First-principles data

r²SCAN gives orthorhombic Ir5 Sc6 Zn1 (Immm, No. 71) a DOS at EF with SOC of 0.34 per eV per atom and a binding energy per atom relative to free atoms (SOC included) of 5.79 eV per atom.
r²SCAN gives CaAl2Si2O7(OH)2·H2O (Pnma) an electron effective mass mn* (density of states) of 0.46 mₑ, an effective density of states at the conduction band edge at 300 K of 7.9e+18 cm^-3, an E_CB2 − E_CB1 of 0.80 eV, an effective mass (holes) of 2.9 mₑ, a hole DOS effective mass of 3.8 mₑ and an effective density of states at the valence band edge at 300 K of 1.8e+20 cm^-3.
r²SCAN predicts that monoclinic Ir2 Sb2 Sr1 (C2/m, No. 12) has a theoretical SOC-corrected band gap of 0.00 eV.
r2SCAN+U gives cubic Cs1 F6 Ni2 (Fd-3m, No. 227) a quadrupole asymmetry parameter for fluorine of 0.26.
HSE predicts that C28H28N2O8 (P-1) has a theoretical min. direct gap of 3.85 eV and a theoretical SOC-corrected band gap of 3.78 eV.
r2SCAN+U shifted to the HSE06 gap predicts that monoclinic F4 Li1 Mo1 (P2_1/c, No. 14) has a direct-transition absorption onset at α = 1 × 10⁴ cm⁻¹ of 4.50 eV, a theoretical E_onset − Eg of 0.51 eV, a direct-transition absorption onset at α = 10 × 10⁴ cm⁻¹ of 5.21 eV, a direct absorption coefficient at 589 nm of 0.00 per μm and a photovoltaic efficiency limit of a 0.5 μm film from direct optical transitions of 0.0 %.
r2SCAN+U gives monoclinic F6 Fe1 Sn1 (C2/m, No. 12) a cell volume per atom of 16 A^3/atom. Experiment gives F6 Fe1 Sn1 (R-3) a volume of 14.09 Å³/atom (diffraction).
r2SCAN+rVV10 gives rhombohedral I6 In2 Na1 Pu1 (R3, No. 146) a dNN(Pu–I) of 3.08 Å, a dNN(Na–I) of 3.12 Å and a dNN(In–I) of 3.47 Å.
HSE predicts that orthorhombic Ba1 La3 Ni2 O8 (Amm2, No. 38) has a theoretical bandgap of 1.4 eV.
r²SCAN predicts that TlUO2(HSeO3)(SeO3) (P21/c) has a per-atom electron population of the occupied U(5f) states of 2.6, a mean energy of the filled uranium 5f states measured from the valence band edge of -1.83 eV, a per-atom electron population of the occupied H(1s) states of 0.3, a mean energy of the filled hydrogen 1s states measured from the valence band edge of -6.71 eV, a per-atom electron population of the occupied Se(4p) states of 2.1 and a mean energy of the filled selenium 4p states measured from the valence band edge of -4.65 eV.
r2SCAN+U predicts that monoclinic Cr1 Cu3 F12 Tl2 (C2/m, No. 12) has a spin splitting between the valence band edges of 0.12 eV and an energy of the other spin channel's band edge above the conduction band minimum of 1.53 eV.
r²SCAN gives Pt2RhGe (Fmmm) an imaginary part of the interband dielectric function at 0.5 eV of 38, an imaginary part of the interband dielectric function at 0.75 eV of 40, an imaginary part of the interband dielectric function at 1 eV of 43, an imaginary part of the interband dielectric function at 1.25 eV of 40, an imaginary part of the interband dielectric function at 1.5 eV of 39 and an imaginary part of the interband dielectric function at 2 eV of 31.
r2SCAN+rVV10 predicts that monoclinic Dy1 Ho2 Rb3 S6 (C2/m, No. 12) has a conduction-band effective mass along a of 0.48 mₑ, a me*[010] of 0.48 mₑ and a me* (⊥ ab) of 0.66 mₑ.
r²SCAN predicts that cubic Al3 Ge1 (Pm-3m, No. 221) has an electric field gradient (EFG) Vzz at aluminum nuclei of -0.95 ×10²¹ V/m², a quadrupole asymmetry parameter for aluminum of 0.00, an Al quadrupolar coupling constant CQ (absolute value) of 3.37 MHz, a position of the highest-frequency peak in the aluminum NQR spectrum of 1.01 MHz and an electric field gradient (EFG) Vzz at germanium nuclei of 0.00 ×10²¹ V/m².
r²SCAN gives tetragonal In1 Pd5 Sb1 (P4/mmm, No. 123) a C11 of 193 GPa, a C12 of 119 GPa, a C13 of 132 GPa, a C33 of 191 GPa, a C44 of 74.3 GPa and a C66 of 61.2 GPa.
r2SCAN+rVV10 predicts that triclinic Ag2 Ba1 Br8 Th1 (P-1, No. 2) has an electric field gradient (EFG) Vzz at thorium nuclei of 16.3 ×10²¹ V/m², a quadrupole asymmetry parameter for thorium of 0.97, a Th quadrupolar coupling constant CQ (absolute value) of 1227 MHz and a position of the highest-frequency peak in the thorium NQR spectrum of 326 MHz.
r²SCAN gives CuCr2Se4 (Fd-3m) a lightness (L*) of 65, a colour parameter a* of -1, a b* (CIELAB color) of -1 and a colour coordinate C* (CIELAB) of 2.
r²SCAN gives Pt8Sn (I4/mmm) a theoretical bandgap of 0.0 eV.
HSE predicts that tetragonal Cl4 I2 Rb2 V1 (I4/mmm, No. 139) has a theoretical bandgap of 1.4 eV.
r2SCAN+rVV10 gives monoclinic Al1 F6 In1 Sn1 (Cm, No. 8) an electric field gradient (EFG) Vzz at indium nuclei of -5.80 ×10²¹ V/m², a quadrupole asymmetry parameter for indium of 0.21, an In quadrupolar coupling constant CQ (absolute value) of 108 MHz, a position of the highest-frequency peak in the indium NQR spectrum of 18.0 MHz, an electric field gradient (EFG) Vzz at aluminum nuclei of -0.47 ×10²¹ V/m² and a quadrupole asymmetry parameter for aluminum of 0.49.
r2SCAN+rVV10 shifted to the HSE06 gap gives rhombohedral Br6 Ca1 Ga2 (R3, No. 146) an ordinary refractive index at 589 nm of 1.97 and a real part of the refractive index for E ∥ c at 589 nm of 1.94.
r²SCAN predicts that orthorhombic Au4 Ga1 In2 (Cmcm, No. 63) has a Ga quadrupolar coupling constant CQ (absolute value) of 42.5 MHz and a position of the highest-frequency peak in the gallium NQR spectrum of 24.4 MHz.
r²SCAN gives tetragonal B2 Ga1 Mg2 Pt5 (P4/mbm, No. 127) a Ga quadrupolar coupling constant CQ (absolute value) of 8.10 MHz, a position of the highest-frequency peak in the gallium NQR spectrum of 4.05 MHz, an electric field gradient (EFG) Vzz at boron nuclei of -0.63 ×10²¹ V/m², a quadrupole asymmetry parameter for boron of 0.24, a B quadrupolar coupling constant CQ (absolute value) of 0.622 MHz and a position of the highest-frequency peak in the boron NQR spectrum of 0.314 MHz.
r²SCAN predicts that tetragonal Ag1 Mg4 (I4/m, No. 87) has a free-carrier plasma frequency of 6.61 eV, an rms Fermi velocity ⟨v_F²⟩^(1/2) of 11.0 ×10⁵ m/s, a resistivity–mean free path product (ρλ) of 13.1 ×10⁻¹⁶ Ω m², a lowest Drude plasma frequency of 6.20 eV, a maximum plasma energy ħω_p of 6.80 eV and a ρ0λ along the best axis of 12.3 ×10⁻¹⁶ Ω m².
r²SCAN gives Ba2Pt6AlSi (R-3m) an electronic density of states at the Fermi level N(EF) of 0.58 per eV per atom.
r2SCAN+rVV10 predicts that orthorhombic C15H14F2N2O (P2_12_12, No. 18) has an electric field gradient (EFG) Vzz at oxygen nuclei of -12.1 ×10²¹ V/m², a quadrupole asymmetry parameter for oxygen of 0.91, an O quadrupolar coupling constant CQ (absolute value) of 7.48 MHz, a position of the highest-frequency peak in the oxygen NQR spectrum of 2.01 MHz, an electric field gradient (EFG) Vzz at nitrogen nuclei of -9.37 ×10²¹ V/m² and a quadrupole asymmetry parameter for nitrogen of 0.27.
r²SCAN predicts that tetragonal Ga1 La1 Ru1 (P4/nmm, No. 129) has an average volume of lanthanum atoms by Bader partitioning of 25.9 Å³, an average volume of ruthenium atoms by Bader partitioning of 20.2 Å³ and an average volume of gallium atoms by Bader partitioning of 22.8 Å³.
r²SCAN gives SrLa2In2 (P4/mbm) a m(Sr) of 0.10 μB and a m(La) of 0.14 μB.
r²SCAN gives MnCo2PtN (P4/mmm) an unscreened free-carrier plasma energy ħω_p of 3.75 eV, a minimum unscreened plasma energy over polarizations of 3.41 eV, an energy of the lowest plasmon mode of 21.55 eV, a solar absorptivity of the opaque material of 45 %, a visible transmittance T_vis at a film thickness of 10 nm of 20 % and a hyperbolic window width of 0.00 eV.
r2SCAN+rVV10 predicts that triclinic Br8 C2 Pr5 (P-1, No. 2) has a per-atom electron population of the occupied Pr(5d) states of 1.9, a per-atom electron population of the occupied C(2p) states of 3.1, a mean energy of the filled carbon 2p states measured from the valence band edge of -3.92 eV, a per-atom electron population of the occupied Br(4p) states of 5.3 and a mean energy of the filled bromine 4p states measured from the valence band edge of -4.65 eV.
r²SCAN gives tetragonal ordered AuIn0.5Al1.5 (P-4m2, No. 115) (remark: metallic, and in good metals electrons carry most of the heat) a κe (Wiedemann–Franz, 300 K) of 100 W m⁻¹ K⁻¹, a B/G of 2.94, a longitudinal sound velocity of 4.31 km/s, a transverse speed of sound of 2.08 km/s, an average sound velocity of 2.34 km/s, a Debye temperature TD of 260 K and a minimal lattice thermal conductivity (k_min) of 0.65 W m⁻¹ K⁻¹.
r2SCAN shifted to the HSE06 gap gives trigonal As2 Sr1 Zn2 (P-3m1, No. 164) a long-wavelength limit of the optical refractive index n∞ of 3.17, a clamped-ion dielectric permittivity ε(∞) of 10.0, an index of refraction at 589 nm of 3.81, a double refraction at long wavelengths of 0.083, a double refraction for 589 nm light of 0.182 and a direct-transition absorption onset at α = 1 × 10⁴ cm⁻¹ of 1.75 eV.